Computed values

We ran HSEsol on La₄Y₃AlO₁₂ [P1̄] (+2.4% biaxial strain in the (100) plane) and found that its calculated smallest valence-to-conduction band gap at the same k-point is 5.796 eV.

We ran PET-OMat-S+D3(BJ) (machine-learned potential) on Sc4In3N7 [I4/mmm] (I4/mmm order with 57% unlike pairs) and found that its Hill shear modulus is 121.5 GPa, its Hill-averaged Young's modulus is 299.4 GPa, its energy relative to the I4mm ordering is 15.67 meV/atom, its Poisson's ratio from the Hill-averaged bulk and shear moduli is 0.232, its polycrystalline longitudinal elastic wave velocity v_l is 7.495 km s⁻¹ and its S-wave velocity of the polycrystalline material is 4.425 km s⁻¹.

We ran BLYP on Ba2Cu2BiAs [P-6m2] and found that its density of states within about 0.4 eV of the Fermi energy is 0.185 states/eV per atom.

We ran DFT (PBEsol) on Hf₂Zr₆ON [Fm3̄m] and found that its V/N is 18.1 Å³ per atom.

When BSc₃N₄ [Imm2] is calculated with DFT (r2SCAN), the ΔE_f is -1.43 eV atom⁻¹.

We ran DFT (r2SCAN) on Ag₄Au₅Zn [P2/m] (-0.5% uniaxial strain along [100]) and found that its density of states within about 0.2 eV of the Fermi energy is 0.264 states/eV per atom.

When Ni₂Ag₂Sn₃ [Amm2] is calculated with DFT (PBEsol), the ΔE_f is 0.06 eV atom⁻¹.

When Rh₃P₂ [P4̄m2] is calculated with RPA@r²SCAN, the ΔE_f is -0.63 eV atom⁻¹.

We ran DFT (r2SCAN) on an atomically thin sheet of ordered In₀.₇₅Ga₀.₂₅Te (+0.75% uniaxial strain along a shortest lattice vector) (remark: doubtful) and found that its E_vac − E_VBM is 5.62 eV.

When PbGaBO₄ [Pnma] is calculated with revTPSS (remark: doubtful: it includes the strain energy of another functional's geometry), the ΔE_f is -1.90 eV atom⁻¹.

When Cs₂HAuBr₆ [I4/mmm] is calculated with MS-PBEl (remark: doubtful: it includes the strain energy of another functional's geometry), the ΔE_f is -0.93 eV atom⁻¹.

We ran MACE-MPA-0 (machine-learned potential) on Ag₂TaNbO₆ [R3] and found that its Hill shear modulus is 39.14 GPa, its Hill-averaged Young's modulus is 106.2 GPa, its c11 is 201.9 GPa, its c12 is 103.2 GPa, its c13 is 82.65 GPa and its c33 is 176.9 GPa.

When RhCuZn₄ [C2/m] is calculated with DFT (PBEsol), the minimum optical phonon frequency ω_min at the Γ point (imaginary modes negative) is 106.9 1/cm.

When C₇H₃IN₄ [P2₁] (at 1.5 GPa) is calculated with PET-OMAD-S+D3(BJ) (machine-learned potential) (remark: without LO-TO splitting), the top zone-centre optical mode is 3128 1/cm.

We ran DFT (PBEsol) on BeZrIrAl [F4̄3m] and found that its CBM effective mass is 1.41 mₑ.

When Ca₅PdAg₄ [P4/mmm] is calculated with hybrid DFT (HSE06), the ΔE_f is -0.36 eV atom⁻¹.

When Mg4PdCu2 [R-3m] is calculated with DFT (r2SCAN), the density is 4.557 g/cm³, the mean nearest-neighbor separation is 2.677 Å, the unit cell dimension a is 4.423 Å, the cell parameter along the c axis is 21.34 Å and the average distance from the Cu site to its 11 nearest neighbors is 2.794 Å.

When LaAu₄Ge₃ [P4/mmm] is calculated with hybrid DFT (HSE06), the density of states within about 0.2 eV of the Fermi energy is 0.281 states/eV per atom.

We ran DFT (PBEsol) on UPdGa [P6̄2m] and found that its ΔE_f is -0.30 eV atom⁻¹.

We ran DFT (PBEsol) on Al₆C₃N₂ [R3̄m] (at 6 GPa) and found that its calculated electronic band gap is 0.00 eV.

When C₆H₁₂As₂O₈ [P1̄] is calculated with rVV10 (remark: doubtful), the CBM effective mass is 1.67 mₑ.

We ran DFT (r2SCAN) on Pd₂CuIn [P4/mmm] (+1% biaxial strain in the (110) plane) and found that its lattice strain perpendicular to the (110) planes is -0.889 %.

We ran DFT (PBEsol) on wurtzite ZnTe [P63mc] (started as wurtzite) and found that its V/N is 28.0 Å³ per atom. Measurements on it find a volume of 27.59 Å³/atom (diffraction).

We ran PET-MAD-S 1.6 (machine-learned potential) on tungsten diphosphide (WP₂) [Cmc2₁] (+1.2% shear strain between [100] and [001]) and found that its strain energy per atom is 0.978 meV/atom and its shear stress σ_s is 1.787 GPa.